Computed values

Task: estimate the DFT-HSE06 result for YScCTe (space group P63mc, No. 186) (remark: without LO-TO splitting).
Answer: highest Γ-point phonon frequency 513 cm^-1

Q: What does SevenNet-0 (machine-learned potential) give for Pd2Cu3Ni2 (space group R3m, No. 160)?
A: The cell volume per atom is 13 Å3/atom.

Q: What does DFT-PBEsol give for NiGaO3 (space group P63/mmc, No. 194)?
A: The reflectivity R(λ = 589 nm) is 32.21 %, the RI at 589 nm is 2.795, the optical constant k at λ = 589 nm is 1.446, the RI at 193 nm is 1.154 and the optical constant k at λ = 193 nm is 0.616.

Q: What does MACE-MPA-0 (machine-learned potential) give for Sc6TiV3Ag2 (space group I4mm) (remark: not the ground state)?
A: The formation energy from the elements is 0.1 eV atom⁻¹.

Q: What does PET-OMat-S (machine-learned potential) give for NbReSTe3 (space group P3m1, No. 156) (remark: doubtful: it includes the strain energy of another functional's geometry)?
A: The formation energy from the elements is -0.2 eV atom⁻¹.

Task: estimate the r²SCAN+D3(BJ) result for Mg2In2S3Te2 (space group P-3m1, No. 164).
Answer: cell length a 4.043 Å, cell length c 16.52 Å, crystallographic density Dx 4.469 g/cm^3 and average nearest-neighbor distance 2.562 Å

Q: What does rVV10 give for AtIBr2 (space group Cmc21, No. 36)?
A: The compression modulus is 13 GPa.

Task: estimate the DFT (LDA) result for ordered MoS0.5Se1.5 (space group Pmn21, No. 31) (remark: doubtful: it includes the strain energy of another functional's geometry).
Answer: E − E(P21/m ordering) -0.193 meV/atom

Q: What does DFT-PBEsol give for güggenite (MgCu2O3) (+0.5% uniaxial strain along [100]) (remark: doubtful: the average over energy may be far from the value at the Fermi level itself, and can even change the other way)?
A: The density of states N(E) averaged over approximately EF ± 0.4 eV is 0.358 states/eV per atom.

Q: What does r²SCAN+D3(BJ) give for C12H6Se6 (space group C2/c) (at 6 GPa)?
A: The calculated band gap is 0.6 eV.

Task: estimate the DFT-PBEsol result for BiTe (space group Fm-3m).
Answer: density of states N(E) averaged over approximately EF ± 0.2 eV 0.759 states/eV per atom and mean magnitude of the group velocity on the Fermi surface 12.25 10⁵ m/s

Task: estimate the DFT-r2SCAN result for BaAl2PbO6 (space group R-3, No. 148).
Answer: calculated minimum direct band gap 3.370 eV

Task: estimate the DFT (LDA) result for B19 VPt (+3.6% uniaxial strain along [100]).
Answer: cell volume per atom 14 Å3/atom
As measured, unstrained VPt (P4/mmm) has a volume of 14.08 Å³/atom (diffraction).

Task: estimate the DFT-r2SCAN result for CuIn3As2S2 (space group P-4m2, No. 115).
Answer: formation energy from the elements -0.5 eV atom⁻¹

Task: estimate the HSE06+D3 result for C4H4O2 (space group P21) (+3% biaxial strain in the (001) plane, other dimensions held).
Answer: calculated band gap 5.1 eV

Q: What does GW (G0W0@r²SCAN) give for Xe (xenon) (space group P63/mmc, No. 194)?
A: The calculated band gap is 9.8 eV.
Measurements on Xe (solid) find a band gap of 9.3 eV (at normal density).

Task: estimate the PBEsol+SOC result for CoNi2Ga (space group P4/mmm, No. 123).
Answer: density of states N(E) averaged over approximately EF ± 0.2 eV 1.089 states/eV per atom, maximum atom-resolved spin moment 1.197 μB and max. abs. orbital moment on a single atom 0.084 μB

Q: What does DFT-PBEsol give for ordered In0.25Sc0.75N (space group Imm2, No. 44)?
A: The calculated minimum direct band gap is 1.650 eV.

Q: What does PBEsol+SOC give for BaNdPt4 (space group F-43m, No. 216)?
A: The magnetic moment per atom is 0.6 μB/atom.

Q: What does DFT-r2SCAN give for PtB2SiO6 (space group R-3, No. 148)?
A: The density of states N(E) averaged over approximately EF ± 0.2 eV is 0.981 states/eV per atom.

Q: What does DD-RSH-CAM give for K2TeCl4Br2 (space group I4/mmm, No. 139)?
A: The calculated band gap is 4.1 eV.

Task: estimate the HSE12s result for BeHg2Zn2S5 (space group C2221, No. 20).
Answer: calculated minimum direct band gap 1.843 eV

Q: What does TM give for Co9ZnGa2 (space group P4/mmm, No. 123) (-4.5% biaxial strain in the (001) plane)?
A: The magnetic moment per atom is 1.1 μB/atom.

Task: estimate the rVV10 result for Au2ClF3 (space group C2) (+1.8% shear strain between [001] and [010]).
Answer: density of states N(E) averaged over approximately EF ± 0.2 eV 0.401 states/eV per atom, elastic strain energy 0.005 meV/atom and tangential stress 0.039 GPa